{"formula": "α-CO", "sg": "P213", "case": "at 1.5 GPa", "xc": "RS-DDH", "calculated band-gap energy [eV]": 11.06}
{"formula": "huanzalaite (MgWO4)", "case": "(001) in-plane biaxial strain of -2%", "xc": "r2SCANh", "calculated band-gap energy [eV]": 4.74, "measured": "unstrained MgWO4 (wolframite, monoclinic, P2/c): band gap 4.06 eV"}